Q: What does SevenNet-l3i5 (machine-learned potential) give for VMn3Ge2C2 in P3m1 (remark: without LO-TO splitting)?
A: The highest Γ-point phonon frequency is 535 cm⁻¹.

Task: estimate the PBEsol result for YGe3 in Cmcm, No. 63 (+2% uniaxial deformation along [010]) (remark: without LO-TO splitting).
Answer: highest Γ-point phonon frequency 245 cm⁻¹

Q: What does PBEsol give for Cs2FeCdC6N6 in Fm-3m, No. 225 (at a pressure of 8 GPa) (remark: without LO-TO splitting)?
A: The highest Γ-point phonon frequency is 2278 cm⁻¹.

Q: What does PBEsol give for iron monotelluride in Fm-3m, No. 225 (remark: not the ground state; without LO-TO splitting)?
A: The highest Γ-point phonon frequency is 161 cm⁻¹.

Q: What does GFN1-xTB (tight binding) give for 2H-tungsten diselenide in P63/mmc, No. 194 (+0.75% isotropic strain within the (0001) plane) (remark: without LO-TO splitting)?
A: The highest Γ-point phonon frequency is 308 cm⁻¹.
In experiments on unstrained WSe2 (P63/mmc), the highest zone-centre phonon is 310 cm⁻¹ (resonant Raman scattering).

Q: What does PBEsol give for thorium nitride bromide in P4/nmm, No. 129 (-1.5% (001) biaxial strain, out-of-plane dimension fixed) (remark: doubtful: it relaxed to a cell whose proportions differ from the given one's by over 8%; without LO-TO splitting)?
A: The highest Γ-point phonon frequency is 569 cm⁻¹.

Task: estimate the SevenNet-l3i5 (machine-learned potential) result for Au4Cr in I4/m, No. 87 (remark: not the ground state; without LO-TO splitting).
Answer: highest Γ-point phonon frequency 136 cm⁻¹

Task: estimate the r2SCAN result for ZnAlBO4 in I-4 (at 4 GPa) (remark: without LO-TO splitting).
Answer: highest Γ-point phonon frequency 957 cm⁻¹

Task: estimate the PBEsol result for BaCu2P2 in I4/mmm, No. 139 (remark: without LO-TO splitting).
Answer: highest Γ-point phonon frequency 292 cm⁻¹

Task: estimate the HSE06 result for Au3Zn2Al in Cmmm, No. 65 (remark: without LO-TO splitting).
Answer: highest Γ-point phonon frequency 249 cm⁻¹

Q: What does PBEsol give for aluminum in P6/mmm, No. 191 (remark: without LO-TO splitting)?
A: The highest Γ-point phonon frequency is 315 cm⁻¹.

Task: estimate the r2SCAN result for Hf2RuCu in Fm-3m, No. 225 (+0.8% uniaxial deformation along [110]) (remark: without LO-TO splitting).
Answer: highest Γ-point phonon frequency 162 cm⁻¹

Q: What does SevenNet-l3i5 (machine-learned potential) give for CaCu2AgZn2 in P-3m1, No. 164 (remark: without LO-TO splitting)?
A: The highest Γ-point phonon frequency is 195 cm⁻¹.

Task: estimate the PBEsol result for TaW5 in Cmmm, No. 65 (remark: without LO-TO splitting).
Answer: highest Γ-point phonon frequency 219 cm⁻¹

Q: What does PET-MAD-S 1.6 (machine-learned potential) give for CaZn2Sn in Fm-3m, No. 225 (remark: without LO-TO splitting)?
A: The highest Γ-point phonon frequency is 190 cm⁻¹.

Task: estimate the rVV10 result for Mo3S5Se in P3m1, No. 156 (remark: without LO-TO splitting).
Answer: highest Γ-point phonon frequency 442 cm⁻¹

Q: What does PBEsol give for CdAg2VS4 in I-4, No. 82 (remark: without LO-TO splitting)?
A: The highest Γ-point phonon frequency is 408 cm⁻¹.

Task: estimate the HSE06 result for L12 TiPd3 in Pm-3m, No. 221 (+2% isotropic strain within the (001) plane) (remark: without LO-TO splitting).
Answer: highest Γ-point phonon frequency 216 cm⁻¹

Q: What does r2SCAN give for NaClF2 in C2/m, No. 12 (remark: without LO-TO splitting)?
A: The highest Γ-point phonon frequency is 475 cm⁻¹.

Q: What does r2SCAN give for NaCuC2 in P4/mmm, No. 123 (+2% isotropic strain within the (110) plane) (remark: without LO-TO splitting)?
A: The highest Γ-point phonon frequency is 1944 cm⁻¹.

Q: What does PET-OMAD-S (machine-learned potential) give for Cu2HgTiSe2Te2 in Fmm2, No. 42 (remark: without LO-TO splitting)?
A: The highest Γ-point phonon frequency is 312 cm⁻¹.

Task: estimate the PET-MAD-S 1.6 (machine-learned potential) result for InAl2P2As in P3m1, No. 156 (remark: without LO-TO splitting).
Answer: highest Γ-point phonon frequency 423 cm⁻¹

Q: What does SG4 give for BaAuIn5 in P4/mmm, No. 123 (remark: without LO-TO splitting)?
A: The highest Γ-point phonon frequency is 149 cm⁻¹.

Task: estimate the SevenNet-l3i5 (machine-learned potential) result for Co2In3 in P-3m1 (remark: without LO-TO splitting).
Answer: highest Γ-point phonon frequency 210 cm⁻¹

Q: What does r2SCAN give for ScAuO2 in R-3m, No. 166 (remark: without LO-TO splitting)?
A: The highest Γ-point phonon frequency is 669 cm⁻¹.

Task: estimate the rVV10 result for Sc4Te3 in R-3m, No. 166 (remark: without LO-TO splitting).
Answer: highest Γ-point phonon frequency 218 cm⁻¹

Task: estimate the r2SCAN+D3(BJ) result for Ga3TeSe2 in Cm (-0.5% biaxial strain in the (001) plane) (remark: without LO-TO splitting).
Answer: highest Γ-point phonon frequency 303 cm⁻¹

Q: What does PBEsol give for YFeB2O6 in R-3, No. 148 (remark: not the ground state; without LO-TO splitting)?
A: The highest Γ-point phonon frequency is 1211 cm⁻¹.

Task: estimate the CHGNet 0.3.0 (machine-learned potential) result for NbPt3 in Pm-3m, No. 221 (-0.5% isotropic strain within the (001) plane) (remark: without LO-TO splitting).
Answer: highest Γ-point phonon frequency 111 cm⁻¹

Q: What does HSE06 give for AgAl4 in I4/mmm, No. 139 (remark: doubtful: the k-mesh, or the interpolation on it, may be too coarse; without LO-TO splitting)?
A: The highest Γ-point phonon frequency is 288 cm⁻¹.

Task: estimate the HSE06 result for SbSO in I4/mmm, No. 139 (-1% uniaxial deformation along [110]) (remark: without LO-TO splitting).
Answer: highest Γ-point phonon frequency 540 cm⁻¹

Task: estimate the PET-OMat-S (machine-learned potential) result for ordered In0.25Al0.75Sb in Cm, No. 8 (remark: without LO-TO splitting).
Answer: highest Γ-point phonon frequency 303 cm⁻¹